Relaxed structures from a DFT study of interstitial Al in ZrO2 (Pca21)

They can include metastable forms and reference structures, such as a clean host or a free molecule. Learned potentials proposed many of the starting structures, and made any amorphous part.

A periodic cell (AlO64Zr32, charge +2, atomic moments summing to 0.6 μB), relaxed in r2SCAN with forces of up to 0.33 eV/Å left:
97
Lattice="10.5722 0 0 5.2861 -10.1442 0 5.2861 0 -10.1948" pbc="T T T"
O 9.319 -4.862 -8.967
O 11.905 -0.255 -8.955
O 14.61 -9.963 -8.934
O 17.282 -5.305 -8.923
O 12.034 -5.19 -8.946
O 14.639 -4.851 -8.934
O 6.696 -0.138 -8.931
O 19.996 -9.786 -8.848
O 11.247 -7.802 -8.461
O 16.455 -7.937 -8.444
O 13.88 -7.248 -8.379
O 6.001 -2.907 -8.394
O 11.26 -2.924 -8.355
O 8.603 -2.192 -8.369
O 13.928 -2.095 -8.361
O 8.665 -7.37 -8.246
Zr 17.939 -8.993 -7.661
Zr 15.649 -6.206 -7.654
Zr 10.499 -5.95 -7.684
Zr 7.743 -3.904 -7.66
Zr 13.099 -3.817 -7.654
Zr 10.346 -1.232 -7.668
Zr 13.052 -8.969 -7.598
Zr 5.195 -1.226 -7.64
Al 9.921 -8.533 -7.537
O 14.443 -9.967 -6.36
O 9.127 -9.832 -6.438
O 6.513 -5.278 -6.392
O 11.842 -5.203 -6.36
O 9.187 -4.881 -6.394
O 14.451 -4.864 -6.379
O 11.732 -0.205 -6.368
O 6.603 -0.37 -6.295
O 9.949 -7.35 -6.065
O 12.57 -7.982 -5.796
O 17.716 -7.957 -5.834
O 15.152 -7.259 -5.846
O 7.245 -2.953 -5.81
O 12.523 -2.851 -5.824
O 4.591 -2.175 -5.844
O 9.869 -2.213 -5.826
Zr 8.109 -6.284 -5.159
Zr 10.861 -9.035 -5.053
Zr 13.408 -6.265 -5.093
Zr 5.469 -3.898 -5.107
Zr 10.765 -3.86 -5.062
Zr 8.122 -1.234 -5.085
Zr 13.4 -1.172 -5.118
Zr 15.962 -8.96 -5.049
O 6.742 -5.314 -3.856
O 9.371 -4.927 -3.857
O 9.391 -10.006 -3.85
O 14.653 -10.001 -3.789
O 12.023 -5.271 -3.821
O 14.668 -4.909 -3.831
O 6.758 -0.215 -3.778
O 12.019 -0.202 -3.847
O 8.711 -7.33 -3.423
O 11.343 -7.956 -3.268
O 13.97 -7.295 -3.296
O 6.015 -2.925 -3.274
O 11.303 -2.914 -3.254
O 3.37 -2.216 -3.312
O 8.677 -2.243 -3.258
O 6.006 -7.996 -3.235
Zr 7.812 -8.979 -2.616
Zr 5.145 -6.267 -2.565
Zr 10.432 -6.267 -2.576
Zr 7.791 -3.934 -2.586
Zr 13.095 -3.906 -2.559
Zr 5.146 -1.223 -2.567
Zr 13.084 -8.968 -2.525
Zr 10.429 -1.226 -2.55
O 9.153 -9.978 -1.305
O 6.527 -5.267 -1.286
O 11.829 -5.306 -1.281
O 3.886 -4.909 -1.287
O 9.176 -4.896 -1.296
O 1.266 -0.228 -1.312
O 6.518 -0.207 -1.282
O 14.473 -9.975 -1.247
O 7.238 -7.956 -0.784
O 9.84 -7.285 -0.79
O 12.506 -7.995 -0.683
O 4.557 -7.279 -0.744
O 1.951 -2.909 -0.728
O 7.235 -2.872 -0.74
O 4.575 -2.187 -0.734
O 9.881 -2.189 -0.694
Zr 5.51 -8.972 -0.152
Zr 10.672 -9.004 -0.084
Zr 5.466 -3.868 -0.058
Zr 8.106 -6.265 -0.014
Zr 13.372 -6.282 -0.026
Zr 10.763 -3.918 -0.041
Zr 2.793 -1.186 -0.012
Zr 8.098 -1.204 -0.02
